Pr2CoCrO6 in R-3 by HSE06 hybrid DFT => largest single-site spin moment (m_max) 2.396 μ_B
MgSb4O8 in P-1, on the lattice of MgBi4O8 by r2SCAN meta-GGA => strong-absorption onset (α = 10 μm⁻¹) 2.579 eV, reflectance at 589 nm 22.81 %, refractive index at a wavelength of 589 nm 2.826, absorption index k at 589 nm 0.082, refractive index at a wavelength of 193 nm 1.782, absorption index k at 193 nm 1.415
FeIn4 in Im-3m by HSE06 hybrid DFT (remark: doubtful) => formation energy 0.08 eV per atom
C56H62Ge2 in P-1 by HSE06+D3(BJ) => calculated smallest valence-to-conduction band gap at the same k-point 1.895 eV
TiVCr in Imma, on the lattice of TiTaCr by r2SCAN meta-GGA => near-Fermi-level density of states (DOS, window half-width ≈ 0.2 eV) 1.140 states/eV per atom, polycrystalline shear modulus in the Voigt-Reuss-Hill approximation 39.40 GPa, VRH-averaged elastic modulus E 106.6 GPa, Hill-averaged Poisson ratio 0.353, longitudinal wave speed cL in a polycrystal 5.629 km s⁻¹, vt (polycrystal) 2.682 km s⁻¹
Fe2PtCu2Ni2 in C2/m by DFT (PBEsol) => volume per atom 11.7 Å3/atom
Cs3NbO8 in I-42m, on the lattice of Rb3NbO8 by r2SCAN meta-GGA (remark: doubtful) => harmonic mean of the directional hole effective masses 3.532 m_0
Sr2VSe4 in I4/mmm by DFT (PBEsol) => volume per atom 25.2 Å3/atom
ErZrCo2 in P4/mmm by MACE-MPA-0 (machine-learned potential) => lowest q = 0 optical phonon frequency ν_opt (minus sign if imaginary) 66.93 cm⁻¹
Co7SnAl4 in P-3m1 by HSEsol => net spin moment 0.89 Bohr magnetons per atom
BiF3 in P63/mmc, at 2.5 GPa by r2SCAN meta-GGA => median optical transition energy E_med 8.383 eV
YCuNiGe2 in I-4m2 by DFT (PBEsol) => cell length a 4.011 angstrom, unit-cell parameter c 9.917 angstrom, mass per unit volume 7.419 g cm⁻³, average nearest-neighbor distance 2.507 angstrom
B2 NiHf by r2SCAN+rVV10 (remark: doubtful: it includes the strain energy of another functional's geometry) => formation energy -0.41 eV per atom; vs experiment: NiHf (Cmcm): formation enthalpy = -96.6 kJ/mol (298 K, direct synthesis calorimetry)
B2 CaSe by DFT (PBEsol) => electron band mass 0.45 m_0
MgCd2F6 in P-31m by RPA@r2SCAN (remark: doubtful: it includes the strain energy of another functional's geometry) => formation energy -2.76 eV per atom
Pb7Bi2 in P-31m by DFT-LDA => near-Fermi-level density of states (DOS, window half-width ≈ 0.2 eV) 0.604 states/eV per atom
Fe5CoPd2Ni2 in P4/mmm, +2% biaxial strain in the (001) plane by HISS => net spin moment 2.04 Bohr magnetons per atom
Ga4AlBAs6 in P3m1 by r2SCAN meta-GGA => elastic constant C33 175.0 GPa, elastic constant C44 45.14 GPa, Hill-averaged Poisson ratio 0.240, calculated Vickers hardness (empirical relation) 7.469 GPa, longitudinal wave speed cL in a polycrystal 5.390 km s⁻¹, vt (polycrystal) 3.153 km s⁻¹
Rh7Zn in Fm-3m by HSE12s => calculated VBM–CBM gap 0.00 eV
Sr4SnS5 in I4/m by DFT (PBEsol) (remark: doubtful) => electron band mass 0.44 m_0
C4F6 in R-3m, +2% biaxial strain in the (0001) plane by PBEsol+D3(BJ) => total energy per atom referenced to zero strain 1.489 meV atom⁻¹, mean biaxial stress (tension positive) 0.925 GPa
RuAgF6 in P-31c, at 5 GPa by HSE06 hybrid DFT (remark: doubtful) => harmonic mean of the directional hole effective masses 2.711 m_0
NbAg2 in P6/mmm by r2SCAN meta-GGA => elastic constant C13 63.47 GPa, elastic constant C44 38.81 GPa, Hill-averaged Poisson ratio 0.307, longitudinal wave speed cL in a polycrystal 4.870 km s⁻¹, vt (polycrystal) 2.570 km s⁻¹, θD^el 331.9 K
BaPt2Si in Pmmn, on the lattice of BaCo2Si by r2SCAN meta-GGA => average nearest-neighbor distance 2.645 angstrom, average Pt-site bond length (6 nearest neighbors) 2.570 angstrom